Task: estimate the LDA result for Y₄CaSe₇ in Cm.
Answer: formation enthalpy -1.96 eV per atom

Task: estimate the PBEsol result for anhydrite II (calcium sulphate) (+1.6% uniaxial strain along [100]).
Answer: volume 12.8 Å3/atom
Measurements on unstrained CaSO4 (Cmcm) find a volume of 12.73 Å³/atom (diffraction).

Task: estimate the PBEsol result for Hg₄SSe₂Te in P3m1 (remark: doubtful).
Answer: lattice thermal conductivity parallel to c (300 K) 0.499 W/mK

Task: estimate the LAK result for Hf2Ti2C in P-3m1.
Answer: density of states N(E) averaged over approximately EF ± 0.2 eV 0.657 states/eV per atom

Q: What does LDA give for Te4SbAs3I4 in Cm (remark: doubtful: it includes the strain energy of another functional's geometry)?
A: The alloy formation enthalpy from the P21/m parent compounds TeAsI and TeSbI is 8.540 meV atom⁻¹.

Q: What does HSE06 give for CuYSe₂ in P3m1?
A: The computed E_gap is 2.09 eV.

Q: What does SevenNet-0 (machine-learned potential) give for TiW₂HfO₈ in Imm2 (remark: without LO-TO splitting)?
A: The maximum zone-center phonon frequency (no LO-TO splitting) is 646 cm-1.

Task: estimate the HSE06 result for barium magnesium tetrafluoride in Cmc2₁.
Answer: computed Eg^dir 9.330 eV
Experimentally, it has an optical gap of 9.5 eV (absorption onset from transmission and excitation spectra).